Simulation summary

[HSE06@PBE] SnGeSeTe (R3m): calculated band gap = 0.26 eV
[PW91] zinc-blende AlAs (F-43m): calculated band gap = 1.51 eV [experiment: band gap = 2.16 eV]
[HSE06] RuNiSi2 (Pmn2_1), (1 0 0)-oriented surface, 4.5 Å film: calculated band gap = 0.00 eV
[r2SCAN+rVV10] CoNi2Si6 (Immm), (1 0 0)-oriented surface, 5.7 Å film: calculated band gap = 0.00 eV
[GW (G0W0 from PBEsol)] ordered AlAs0.75Sb0.25 (Amm2): calculated band gap = 1.42 eV
[r²SCAN] BaCu2As2 (I4/mmm), (1 0 1)-oriented surface, 7.9 Å film: calculated band gap = 0.00 eV
[r²SCAN] cubic perovskite KMnF3 (Pm-3m): calculated band gap = 2.18 eV
[PW91] KNaI2 (R-3m), (11-20) surface, 4.7 Å film: calculated band gap = 4.04 eV
[r²SCAN] Li2GeS3 (Cc): calculated band gap = 2.75 eV
[PBEsol] Ta3Al3C5 (Cm): calculated band gap = 0.00 eV
[PBE0@PBE] ordered InSe0.5S0.5 (R3m), atomically thin sheet, 3 layers: calculated band gap = 2.09 eV
[SCAN] BiSbSeTe2 (P2_1/m), atomically thin sheet, 2 layers: calculated band gap = 0.51 eV
[PBEsol] Si3C (P3m1), (11-20)-oriented surface, 6.8 Å film: calculated band gap = 0.16 eV
[HSEsol] HfTiSn2S8 (C2/m): calculated band gap = 0.82 eV
[HSE06@PBE] Cd2HgS2Se (P3m1), (11-20)-oriented surface, 4.3 Å film: calculated band gap = 2.52 eV
[HSE06@PBE] CsGaS2-mC16, (0 0 1)-oriented surface, 5.5 Å film: calculated band gap = 3.90 eV
[GW (G0W0 from PBE)] NaLi3H4 (Pm-3m): calculated band gap = 5.22 eV
[MS2] copper, (110)-cut slab, about 8 Å thick: calculated band gap = 0.00 eV
[HSE06@PBE] lithium niobate, (10-11)-cut slab, about 9 Å thick: calculated band gap = 5.53 eV
[r2SCAN+D3(BJ)] ordered AlAs0.2Sb0.8 (R3m), (11-20)-oriented surface, 8.6 Å film: calculated band gap = 0.98 eV
[LDA] InAl2P2As (P3m1): calculated band gap = 1.34 eV
[rev-vdW-DF2] antimony selenide (Pnma), atomically thin sheet, 1 layer: calculated band gap = 0.80 eV [experiment: bulk Sb2Se3 (Pnma): band gap = 1.15 eV]
[HSE06@PBE] Ca2Si (Fm-3m): calculated band gap = 1.11 eV [experiment: Ca2Si (Pnma): band gap = 0.9 eV (298 K, from conductivity slope or optical absorption edge, not stated which)]
[WC] sodium thiophosphate, (001)-cut slab, about 14 Å thick (on the ordered crystal's own axes), with Te for the outermost S: calculated band gap = 1.64 eV
[HSE06@PBE] ordered In0.5Ga0.5N (I-42d), (1 1 0)-oriented surface, 6.8 Å film: calculated band gap = 1.60 eV [experiment: In0.5Ga0.5N (alloy, wurtzite, P63mc): band gap = 1.75 eV (film, 295 K, optical absorption)]
[GW (G0W0 from PBEsol)] B2SbAs (P-4m2): calculated band gap = 1.35 eV
[LDA] rock-salt scandium phosphide (Fm-3m), (1 1 0)-oriented surface, 11.3 Å film: calculated band gap = 0.00 eV [experiment: bulk ScP (Fm-3m): band gap = 1.1 eV (p to d gap)]
[PBEsol+D3(BJ)] ordered GaTe0.5Se0.5 (P3m1), atomically thin sheet, 3 layers: calculated band gap = 0.69 eV [experiment: GaTe0.5Se0.5 (alloy, monoclinic, C2/m): band gap = 1.8 eV (nanostructure, photoluminescence)]
[HSE06] CdZn2SSe2 (P3m1), (11-20)-oriented surface, 10.1 Å film: calculated band gap = 2.79 eV
[PBE0@PBE] ordered WS1.5Se0.5 (P2/m): calculated band gap = 2.06 eV
[PBE] LaNiZn (P-62m), (10-10) surface, 6.3 Å film: calculated band gap = 0.00 eV
[GW (G0W0 from PBE)] ordered In0.5Ga0.5Te (P-6m2): calculated band gap = 0.78 eV